monoclinic GeP: calculated and measured properties

Volume
- calculated, BEEF-vdW: 24.13 Å³/atom
- calculated, PBE+D3: 19.72 Å³/atom
- calculated, r²SCAN0: 22.95 Å³/atom
- calculated, PET-OMATPES (a learned potential that was trained on r²SCAN), at its own relaxed structure and not DFT's: 22.91 Å³/atom
- calculated, r²SCANh: 22.9 Å³/atom
- calculated, vdW-DF3-opt2: 20.66 Å³/atom
- calculated, PBE: 24.5 Å³/atom
- calculated, PBEsol: 19.62 Å³/atom
- calculated, LDA: 19.06 Å³/atom
- calculated, HSEsol: 21.44 Å³/atom
- calculated, r²SCAN: 22.77 Å³/atom
- calculated, HSE06+D3: 19.23 Å³/atom
- calculated, revTPSS: 21.96 Å³/atom
- calculated, OFR2: 21.35 Å³/atom
- measured: 20.75 Å³/atom (90 K, diffraction)

Formation energy
- calculated, PBEsol: -0.018 eV/atom
- calculated, r²SCAN+D3: -0.019 eV/atom
- calculated, PET-OMATPES (a learned potential that was trained on r²SCAN), at its own relaxed structure and not DFT's: -0.007 eV/atom
- calculated, r²SCAN+D4: -0.021 eV/atom
- calculated, LAK: -0.02 eV/atom
- calculated, vdW-DF3-opt2: -0.011 eV/atom
- calculated, PBE+D3: -0.018 eV/atom
- calculated, OFR2: -0.025 eV/atom
- calculated, r²SCAN: -0.024 eV/atom
- calculated, PBE: -0.02 eV/atom
- calculated, LDA: -0.016 eV/atom
- calculated, r²SCAN+rVV10: -0.021 eV/atom
- calculated, MS2: -0.035 eV/atom
- calculated, BEEF-vdW: -0.017 eV/atom
- measured: -24.37 kJ/mol, or -0.1263 eV/atom (formation enthalpy, 298 K, dissociation pressure)
- measured: -21 kJ/mol, or -0.109 eV/atom (formation enthalpy, 298.15 K)
- measured: -21 kJ/mol, or -0.11 eV/atom (formation enthalpy, 298.15 K)
- measured: -24.3 kJ/mol, or -0.126 eV per atom (formation enthalpy, give or take 0.016, relative to white phosphorus, at 298 K, from the dissociation pressure)

Band gap
- calculated, PBE: 1.09 eV
- calculated, HSEsol: 1.22 eV
- calculated, r²SCAN0: 2.43 eV
- calculated, PBEsol: 0.22 eV
- calculated, evGW0, on the r²SCAN+rVV10 structure: 1.27 eV
- calculated, vdW-DF-cx: 0.31 eV
- calculated, HSE06: 1.11 eV
- calculated, GW (G₀W₀@r²SCAN): 1.21 eV
- calculated, HISS, on the r²SCAN+rVV10 structure: 1.35 eV
- calculated, r²SCAN: 1.08 eV
- calculated, LDA: 0.35 eV
- calculated, vdW-DF3-opt2: 0.36 eV
- calculated, r²SCAN+D3(BJ): 0.68 eV
- calculated, LC-ωPBE, on the r²SCAN+rVV10 structure: 5.31 eV
- measured: 0.9 eV

Highest zone-center phonon (calculated without LO-TO splitting)
- calculated, r²SCAN+rVV10: 378 cm⁻¹
- measured: 375 cm⁻¹ (single crystal, polarised Raman)